DFT results

HgCaNaF<sub>6</sub> (P4<sub>2</sub>nm) was studied in DFT (r2SCAN), where its minimum Hg–F interatomic distance equals 2.08 Å, its minimum Ca–F interatomic distance equals 2.20 Å and its minimum Na–F interatomic distance equals 2.21 Å.
Within r²SCAN+rVV10, Ca<sub>2</sub>SrBaSb<sub>2</sub>O (I4mm) is found to have an E above hull of 4 meV per atom, an energy of cohesion of 4.35 eV/atom, a D<sub>calc</sub> of 4.65 g/cm^3 and a formation energy with SOC of -1.919 eV/atom.
NiSnF<sub>6</sub>·6H<sub>2</sub>O (R-3) was studied in hybrid DFT (HSE06), where its calculated direct band gap equals 5.45 eV and its calculated band gap including spin-orbit coupling equals 5.33 eV.
2H-niobium disulfide was studied in r²SCAN+rVV10, where its in-plane (ab) hole effective mass equals 2.8 m0 and its c-axis hole effective mass equals 2.7 m0.
TiLa<sub>3</sub>P<sub>5</sub> (P6<sub>3</sub>/mcm) was studied in DFT (r2SCAN), where its CIE 1976 lightness equals 73, its color coordinate a* equals 3, its b* coordinate in CIELAB colour space equals 0.00 and its chroma C* equals 3.
Within DFT (r2SCAN), In<sub>5</sub>Y<sub>2</sub>Ge (Pmmm) is found to have a C<sub>44</sub> of 15.8 GPa, a C<sub>55</sub> of 24.2 GPa and a C<sub>66</sub> of 28.1 GPa.
Within hybrid DFT (HSE06), Lu2S3 (Pnma) is found to have a calculated bandgap energy of 1.48 eV. Experiment gives Lu2S3 (R-3c) a band gap of 3.2 eV.
Within DFT (r2SCAN), Pd<sub>6</sub>UNa (P4/mmm) is found to have an electron occupation of the 6d subshell per uranium atom of 2.8, a U 6d-band center vs. E<sub>F</sub> (occupied states) of -3.44 eV, an electron occupation of the 5f subshell per uranium atom of 2.8, a U 5f-band center vs. E<sub>F</sub> (occupied states) of -1.21 eV, an electron occupation of the 4d subshell per palladium atom of 9.3 and a Pd 4d-band center vs. E<sub>F</sub> (occupied states) of -2.66 eV.
Within DFT (r2SCAN), 15R-silicon carbide (R3m) is found to have a DOS effective mass m<sub>d</sub>* of the conduction band of 0.82 m0, a N<sub>C</sub> (300 K) of 1.9e+19 cm^-3, an energy difference between the first and second conduction bands of 0.47 eV, a valence-band hole effective mass of 1.2 m0, a hole DOS mass m<sub>dh</sub> of 2.3 m0 and a 300 K effective density of valence-band states N<sub>V</sub> of 8.8e+19 cm^-3. When SiC (6H, P63mc) is measured, the hole mass is 1 m_e.
Hf<sub>4</sub>C<sub>2</sub>SeS (P-6m2) was studied in DFT (r2SCAN), where its spectral extent of optical hyperbolicity equals 0.00 eV and its average interband ε₂ between 800 and 2500 nm equals 31.
Ag<sub>2</sub>SbTeSe<sub>2</sub> (Cmc2<sub>1</sub>) was studied in r²SCAN+rVV10, where its principal EFG component V<sub>zz</sub> at the Ag site equals 5.65 ×10²¹ V/m², its electric field gradient asymmetry η at the silver nucleus equals 0.33, its principal EFG component V<sub>zz</sub> at the Sb site equals -7.74 ×10²¹ V/m², its electric field gradient asymmetry η at the antimony nucleus equals 0.07, its magnitude of the Sb quadrupole coupling constant equals 102 MHz and its Sb NQR frequency ν<sub>NQR</sub> (highest line) equals 30.4 MHz.
SnPdTe<sub>3</sub> (P2<sub>1</sub>/m) was studied in r²SCAN+rVV10, where its 450 nm reflectance equals 51 %, its 550 nm reflectance equals 58 %, its 633 nm reflectance equals 58 % and its 650 nm reflectance equals 57 %.
VLa<sub>2</sub>N<sub>2</sub> (C2/m) was studied in DFT (r2SCAN), where its ⟨V<sub>Bader</sub>⟩(La) equals 22.1 Å3, its ⟨V<sub>Bader</sub>⟩(V) equals 15.8 Å3 and its ⟨V<sub>Bader</sub>⟩(N) equals 14.2 Å3.
Within r²SCAN+U, Ba2TaWO6 (Fm-3m) is found to have a B<sub>0</sub> of 173 GPa.
Ce<sub>2</sub>PoO<sub>6</sub> (P-3m1) was studied in hybrid DFT (HSE06), where its calculated direct band gap equals 2.93 eV, its calculated band gap including spin-orbit coupling equals 2.81 eV and its calculated minimum direct band gap with spin-orbit coupling equals 2.81 eV.
Within r²SCAN shifted to the HSE06 gap, KBeCmF<sub>6</sub> (P2<sub>1</sub>/m) is found to have a RI at 589 nm (vibration direction 52° from a) of 1.47, a principal refractive index at 589 nm (axis inclined 29° to c) of 1.47 and a n (E ∥ b, λ = 589 nm) of 1.48.